Computed values

In the lab, unstrained TiN (Fm-3m) shows a volume of 9.51 Å³/atom (diffraction). GFN1-xTB (tight binding) gives rock-salt TiN (-2% (111) biaxial strain) a V/N of 9 Å³/atom.
rVV10 predicts that ScSb2Se2S2Br (space group C2/m) has a V/N of 26 Å³/atom.
DFT-PBEsol gives Pt3InC (space group Pm-3m) a V/N of 15 Å³/atom.
DFT (LDA) gives CaAg2Te2 (space group P-3m1) a V/N of 25 Å³/atom.
Experimentally, C (P63/mmc) has a volume of 5.56 Å³/atom (diffraction). DFT (LDA) gives lonsdaleite (C) (space group P63/mmc) a V/N of 6 Å³/atom.
rVV10 gives HfTe2 (space group P6_3mc) (-2% (0001) biaxial strain) a V/N of 31 Å³/atom.
DFT-PBEsol gives MnPbO3 (space group R-3) a V/N of 15 Å³/atom.
Experiment gives CuGaS2 (I-42d) a volume of 18.75 Å³/atom (diffraction). MS-B86bl predicts that chalcopyrite CuGaS2 has a V/N of 19 Å³/atom.
MACE-MPA-0 (machine-learned potential) gives Nb4CuIn (space group I422) a V/N of 18 Å³/atom.
MS-B86bl gives Pb2AlNbO6 (space group Fm-3m) a V/N of 12 Å³/atom.
DFT-r2SCAN gives LaPtAs (space group Cmcm) a V/N of 23 Å³/atom.
DFT-PBEsol predicts that Nb2CrMo3 (space group R-3m) has a V/N of 16 Å³/atom.
GFN1-xTB (tight binding) gives ordered Ga0.8Al0.2As (space group R3m) a V/N of 24 Å³/atom.
PET-MAD-S 1.6 (machine-learned potential) gives SrIn2PbCl6 (space group R3) a V/N of 34 Å³/atom.
PET-OMat-S (machine-learned potential) gives YInSc2Te2 (space group P4mm) (+1.6% (001) biaxial strain) a V/N of 27 Å³/atom.
PET-MAD-S 1.6 (machine-learned potential) gives BeMgSi2P4 (space group I-4) a V/N of 19 Å³/atom.